Calculated properties

Calculations on a Cd dopant on a Ti site in B2 TiRu (space group Pm-3m) (1 in 16) with MS-PBEl (remark: doubtful: it includes the strain energy of another functional's geometry) yield an energy of substitution of 2.29 eV.
Calculations on a (11-20)-oriented surface of SiSn (space group P63mc) (6.3 Å film, hydrogen-capped) with DFT (LDA) yield an EA of 3.11 eV.
With DFT (r2SCAN), we obtain for a (100)-oriented surface of CsO2Cl (space group Cmcm) (9.7 Å film) a γ_surf of 0.23 J m-2.
With DFT (r2SCAN), we obtain for a (100)-oriented surface of ScIn3GaN5 (space group Imm2) (3.4 Å film) (remark: doubtful: the cells may differ in a second way, such as a distortion that only some of them made, so their differences needn't come from the stated change) an E_vac − E_VBM of 4.92 eV.
With DFT (r2SCAN), we obtain for Fe2Co2Pd4As3P (space group Fmm2) an isotropic aggregate VS of 2.264 km s⁻¹ and an elastic Debye temperature θD of 319.2 K.
Calculations on a Hg dopant on a Cu site in Cu2MnGeS4 (space group I-42m) (1 in 8) with DFT-PBEsol yield an energy of substitution of 1.05 eV.
Calculations on a (100)-oriented surface of MoRh2Co (space group I4/mmm) (5.6 Å film) with DFT (r2SCAN) yield a mean nearest-neighbour distance of 2.603 Å, a distance between the top and bottom atomic planes of the slab of 3.744 Å and a minimum distance between any two atoms of 2.561 Å.
With hybrid DFT (HSE06), we obtain for a (001)-oriented surface of In3Se2S2 (space group C2/m) (6.6 Å film) a DOS within ~0.2 eV of EF of 0.211 states/eV per atom.
Calculations on BaCaAs2 (space group P-6m2) with DFT (r2SCAN) yield a theoretical smallest direct gap of 0.743 eV.
With DFT (r2SCAN), we obtain for a Hg dopant on an In site (site 2 of 3) in In3Al5P6As2 (space group Pm) (1 in 6) an energy of substitution of 1.84 eV.
With DFT (r2SCAN), we obtain for CeAgAs2 (space group P4/nmm) a DOS within ~0.2 eV of EF of 1.824 states/eV per atom, a spin polarisation of the electronic states near the Fermi level of 84.31 % and a max. atomic spin moment ms of 0.388 Bohr magnetons. In experiments on CeAgAs2 (orthorhombic HfCuSi2 derivative, Pbcm), the ordered moment is 1 μB (powder, for Ce, neutron diffraction).
With DFT (r2SCAN), we obtain for a (110)-oriented surface of Ti5Co3Al2 (space group P4/mmm) (4.0 Å film) (remark: doubtful) a DOS within ~0.2 eV of EF of 0.618 states/eV per atom, a spin polarisation of the electronic states near the Fermi level of -7.67 % and a max. atomic spin moment ms of 1.215 Bohr magnetons.
Calculations on YMoN3 (space group P21/m) with PET-OMAD-S (machine-learned potential) yield a formation energy per atom of -1.02 eV atom⁻¹.
Calculations on BaPtGaSn2 (space group I4mm) with DFT (r2SCAN) yield a formation energy per atom of -0.75 eV atom⁻¹.
Calculations on a (10-10)-oriented surface of La3Pt2In3 (space group P-62m) (13.5 Å film) with hybrid DFT (HSE06) yield a work function φ of 2.83 eV.
With MACE-MPA-0 (machine-learned potential), we obtain for NaZn2InS4 (space group Cm) an elastic Debye temperature θD of 241.0 K.